First-principles data

According to r²SCAN, the (100) surface of ScPtIn2 [I4/mmm] (4.5 Å film) has a work function φ of 4.0 eV.
According to HSE, tetragonal Cs2SnBr4I2(100) [I4/mmm] (7.9 Å film) has a calculated min. direct gap of 2.388 eV. Experiment gives Cs2SnBr4I2 (alloy, Fm-3m) an optical gap of 1.63 eV (film, UV-vis-NIR absorption edge).
At the MACE-MPA-0 (machine-learned potential) level, a neutral vacancy on the Ba sublattice (VBa) (next to 4 Ba and 4 Ca) in tetragonal Ba9SrCa2 [P4/mmm] (24-atom cell, from the pure elements) shows an energy of formation of 1.0 eV.
At the PET-OMat-S (machine-learned potential) level, a neutral S antisite on the Mo site (SMo) in hexagonal TiMo2TaS8 [P-6m2] (36-atom cell, from the pure elements) (remark: doubtful: it includes the strain energy of another functional's geometry) shows an energy of formation of 5.4 eV.
According to LDA, beta-TiCu4(100) (6.7 Å film) (remark: doubtful: it includes the strain energy of another functional's geometry) has a surface energy per unit area of 2.3 J/m².
According to MACE-MPA-0 (machine-learned potential), a neutral vacancy on the Ce sublattice (VCe) in hexagonal BaCeN2 [P63/mmc] (32-atom cell, from the pure elements) has an energy of formation of 8.3 eV.
According to DD-PBE0, Co substituting for Li in LiSc2NbO6 [R3] (1 in 4) (remark: doubtful) has a calculated maximum gap around the Fermi energy of 2.368 eV.
At the r²SCAN level, NbCr6Ge6 [P6/mmm] shows an a-axis lattice constant of 4.967 angstrom, a unit-cell parameter c of 8.235 angstrom, a ρ of 7.934 g/cm^3, a ⟨dNN⟩ of 2.531 angstrom and a mean Ge–neighbor distance (6 nearest neighbors) of 2.536 angstrom.
At the r²SCAN level, Zr-site Bi (BiZr) (site 2 of 2) in rhombohedral Zr3CrSe6 [R-3] (1 in 9) shows an electronic density of states near the Fermi level (within about 0.4 eV) of 0.408 states/eV per atom, a spin polarization near EF of 16.13 %, a total spin moment ms of the cell of 13.45 μB and a largest on-site spin moment of 3.901 μB.
According to PET-OMat-S (machine-learned potential), Zn-site Ga (GaZn) (site 1 of 3) in rhombohedral ordered Mg1.5Zn1.5La [R3m] (1 in 12) has a substitutional energy of -0.3 eV.
According to r²SCAN, tetragonal Pd4Si(100) [P4/nbm] (11.0 Å film) has an electronic density of states near the Fermi level (within about 0.2 eV) of 0.384 states/eV per atom.
According to HSE, orthorhombic LaCoIr [Imma] has an electronic density of states near the Fermi level (within about 0.4 eV) of 0.552 states/eV per atom.